[HSE06 ΔSCF on r2SCAN+rVV10 geometries] OH-terminated m-HfO2(-111) (terminal OH: 2.3 nm⁻², bridging OH: 2.3 nm⁻²), surface Hf atom (bonded to 6 O, and to Cl of the adsorbate; 1.9 Å below the adsorbate-free surface's top heavy atom) beside intact adsorbed Cl2, adsorbate coverage of 0.76 per nm² (remark: its lab check passed, but had no case like this; its calibration, in a metal, may not carry over; less sure for a transition metal in a compound): BE(Hf 4f7/2) relative to E_vac of the surface prior to adsorption (single-line experimental calibration) = 21.53 eV
[harmonic transition-state theory on r2SCAN+rVV10//rev-vdW-DF2] reaction Ir(acac)(CO)2* + H* → Ir(CO)2* + Hacac* on Al/Ir-terminated IrAl(110), Hacac: acetylacetone (enol), acac: acetylacetonate (remark: the same calculation in rev-vdW-DF2 missed its lab check on barriers; the saddle is only one stage's, and another may be higher; DFT didn't follow the whole path): log10 of the forward rate constant in s⁻¹ at 200 °C, per site at unit coverages = -3.4, log10 of the forward rate constant in s⁻¹ at 300 °C, per site at unit coverages = -0.8, log10 of the forward rate constant in s⁻¹ at 400 °C, per site at unit coverages = 1.1, log10 kb (s⁻¹ per site, unit coverages) at 300 °C = 2.0
[RPBE on rescaled rev-vdW-DF2 geometries] one Ru atom filling a single Nb vacancy 1.2 Å beneath the Si-terminated (10-12) facet of NbSi2 (remark: the same calculation in rev-vdW-DF2 missed its lab check on pure metals): reaction energy ΔE for host + Ru(s) → Ru-substituted host + Nb(s) = 0.08 eV, solute segregation energy (zero at the corresponding site 4.1 Å deep, negative where this site is more stable) = -0.59 eV
[hybrid DFT (HSE06)] beta-silicon carbide, Ca_{i} diffusion, path: the lowest for long-range travel, charge +2 (remark: not checked against measurements): migration barrier = 1.53 eV
[HISS] complex of one oxygen vacancy and 2 hydrogen atoms near the a-Al2O3/a-InGaZn4O7 interface, distance from interface 1 into the amorphous Al2O3: 0.7 Å (remark: one site in one model; one charge is only metastable; includes a wider rearrangement of the stack; the same calculation in HSE06 missed its lab check): Et − Ev (+2/+1), a-InGaZn4O7 = 7.12 eV, Et − Ev (+2/0), a-InGaZn4O7 = 3.91 eV
[optB88-vdW//r2SCAN+rVV10] clean (0001) surface of ruthenium, reaction Hf(MeCp)2Me(OMe) → Hf(MeCp)2(OMe)* + Me* (Hf(MeCp)2Me(OMe) = methoxo(methyl)bis(methylcyclopentadienyl)hafnium) at a full inhibitor layer of trimethoxy(propyl)silane (bound by Si(nPr)(OMe)3 → SiC6H15O3* + ½ H2; 1.9 per nm²), 1.57 nm² periodic slab model (remark: not checked against measurements; an unconfirmed saddle): ETS relative to the separated reactants = 1.27 eV, activation energy from the adsorbed state = 2.27 eV, ΔETS, inhibited minus uninhibited surface, each at its best site = 2.58 eV
[harmonic transition-state theory on rev-vdW-DF2] reaction CNH2* → NH2* + C* on Si-terminated ZrSi2(021) (axes c < a < b) (remark: this method missed its lab check on barriers): base-10 logarithm of the forward reaction rate constant in s⁻¹ at 200 °C = 7.6, base-10 logarithm of the forward reaction rate constant in s⁻¹ at 300 °C = 8.6, base-10 logarithm of the forward reaction rate constant in s⁻¹ at 400 °C = 9.3, log10 kb (s⁻¹ per site, unit coverages) at 300 °C = -6.1
[DFT (r2SCAN)] t-phase Hf0.5Zr0.5O2 (P42/nmc) with 6.25% Gd (cation-site basis) and 1.56% compensating O vacancies (O-site basis), in-plane lattice fixed to the polar phase's (111) plane at -1% biaxial strain, most stable orientation of this phase, one Hf15Zr15Gd2O63 special quasirandom structure (remark: the same calculation in r2SCAN+rVV10 missed its lab check; the tetragonal cell is distorted, and is tetragonal only on average; functionals disagree widely): average clamped static dielectric constant = 87.9, strain-clamped static relative permittivity normal to the film, c axis at about 55° to the normal = 85.0, minimum principal static dielectric constant (clamped, constant strain) = 22.7, median principal value of the static relative permittivity tensor, constant strain = 38.6, ε_max^S (static, largest principal value) = 202.4
[scalar-relativistic ωB97M-V] an isolated pair of neutral Zr and Pd atoms, lowest electronic state found, head-on collision, by centre-of-mass energy (remark: not checked against measurements): r_min(E = 1000 eV) = 0.680 Å, r_min(E = 3000 eV) = 0.4811 Å
[r2SCAN+rVV10] hydroxylated α-cristobalite SiO2(101) (single silanols, 4.9 OH/nm²), band of the Si-O stretch of O bonded to Hf and Si (mixed with the motion of the slab's own bonds; one mode per cell) at the reacting site after the step O-H* + Hf(MeCp)2Me(OMe) → O-Hf(MeCp)2(OMe)* + CH4, slab model with a cell area of 1.6 nm² (remark: such values missed their lab check in r2SCAN+rVV10; the product may have lower forms): harmonic frequency = 1030 cm-1
[ωB97M-V//ωB97X-D3(BJ)] reaction GaCl(NH2)(g) + e⁻ → GaCl⁻(g) + NH2(g) (remark: not checked against measurements): 0 K thermochemical threshold energy = 1.14 eV
[RPBE-D3//r2SCAN+rVV10] AlMe3 on Cl-terminated Ge(100)-(2×1) with one Cl per dimer atom, coverage 0.78 per nm², reacted: split into AlC2H6Cl (with Cl from the surface, on Cl) and CH3 (on Ge), 1 Al-C bond opened (remark: not checked against measurements; counts from the monomer, though the vapour can be largely dimers; other products may be lower): reactive adsorption energy relative to the gas-phase molecule (negative = exothermic) = -1.40 eV
[transition-state theory on PBE0-D3(BJ)] gas-phase reaction SnMe3(NMe2) → SnHMe3 + MeN=CH2 (remark: not checked against measurements): lg(k∞/s⁻¹) at T = 200 °C = -14.4, lg(k∞/s⁻¹) at T = 300 °C = -9.5, lg(k∞/s⁻¹) at T = 400 °C = -6.1
[a mean-field microkinetic model on RPBE//rev-vdW-DF2 (worse than guessing on published processes)] Rh thermal ALD process CpRh(CO)2/H2O2 on Rh(111), doses: 10 Pa for 2 s then 100 Pa for 10 s, with 5 s purges (remark: this model missed its lab check; depends on steps whose barriers are unknown; the model has no sink for the precursor's carbon, so any that stays limits growth; self-limited growth): net number of Rh atoms deposited per unit area per cycle at 300 °C = 3.8 atoms/nm², net number of Rh atoms deposited per unit area per cycle at 400 °C = 4.2 atoms/nm²
[DFT (PBEsol)] hydroxyl-bearing (111) face of In2O3 (bixbyite structure) with 3.4 OH per nm² in bridging sites, band of the bend of OH bonded to three In (the higher in wavenumber of 2 such; 3 modes per cell), slab model with a cell area of 1.8 nm² (remark: not checked against measurements): absolute IR intensity A per cell (E-field perpendicular to the surface) = 0.6 km/mol
[DFT (r2SCAN)] alpha-Al3Y: cell parameter a = 6.2972 Å, c-axis length = 4.5712 Å; vs observed: a = 6.276, c = 4.582 Å
[ωB97M-V//ωB97X-D3(BJ)] gas-phase dissociative ionization e⁻ + Mo(O)MeCl → MoOCl⁺ + CH3 + 2 e⁻ (remark: not checked against measurements): 0 K thermochemical threshold energy = 11.07 eV
[optB88-vdW//rev-vdW-DF2] surface reaction Al(CH3CH(CH2)CH3)2(ads) + TaCl5(ads) → Al(CH3CH(CH2)CH3)2Cl(ads) + TaCl4(ads) on Al-terminated Al3Ta(110) (remark: the same calculation in rev-vdW-DF2 missed its lab check; a lower minimum lies just before the saddle): ΔE‡ from the separately adsorbed reactants = 0.08 eV
[hybrid DFT (HSE06)] Si2N2O (disilicon dinitride oxide) in Cmc2_1, orthorhombic, N monovacancy (V_{N}), charge -2, spin 1/2, about C1 symmetry, nucleus: Si with 1 O at 1.72 Å, 2 N at 1.88 to 1.98 Å and 2 Si at 2.36 to 2.37 Å, with the most spin (remark: the isotropic part lacks core polarization): ²⁹Si principal hyperfine coupling constant (smallest in magnitude) = -406 MHz, ²⁹Si hyperfine parameter A2 (principal values ordered by magnitude) = -410 MHz, silicon-29 hyperfine interaction along the principal axis of strongest coupling = -479 MHz
[DFT (PBEsol)] wurtzite GaN with Ca on 12.5% of the cation sites and Zr on 12.5% of the cation sites, stress-free, one quasi-random Ga36Ca6Zr6N48 cell (remark: not checked against measurements): thickness-extensional coupling factor squared, k_t² = 6.6 %
[PBE0-D3(BJ)//ωB97X-D3(BJ)] ion-pair dissociation channel e⁻ + GeH2F → GeH2⁺ + F⁻ + e⁻ (gas phase, cation as loosely bound fragments) (remark: not checked against measurements): 0 K thermochemical threshold energy = 9.78 eV
[r2SCAN+rVV10] clean Ni(110) surface after uptake of 5.9 H atoms/nm², reaction 1/2 H2(g) → H(surface), in-plane supercell area: 0.68 nm2 (remark: this method missed its lab check; its electronic state is in doubt): average reaction energy from zero to this coverage = -0.52 eV, mean reaction energy between 2.9 nm⁻² and this coverage = -0.54 eV
[BEEF-vdW on rescaled rev-vdW-DF2 geometries] one Zn atom filling a single Mo vacancy 4.1 Å beneath the Si-terminated (110) facet of Mo3Si (remark: the same calculation in rev-vdW-DF2 missed its lab check on pure metals): reaction energy ΔE for host + Zn(s) → Zn-substituted host + Mo(s) = 1.70 eV
[DFT (r2SCAN)] amorphous InGaO_x (In/Ga = 1/5), Ga atom (with a share of the trapped electrons; neighbours O at 1.88, 1.91 and 2.11 Å; nearest metal Ga at 2.44 Å; 1.47 Å from the defect) at an O vacancy (charge 0; the missing O was bonded to 3 Ga; nearest metals Ga at 1.5 Å, Ga at 1.8 Å, Ga at 2.1 Å, Ga at 3.2 Å and Ga at 3.5 Å) (remark: not checked against measurements; a learned potential made the glass; with the core hole its sign may differ): initial-state Ga 1s core-level shift (CLS) from the mean Ga binding energy in the defect-free film = 0.12 eV, Ga 1s binding energy shift without final-state effects, relative to the same atom in the absence of the defect = -0.13 eV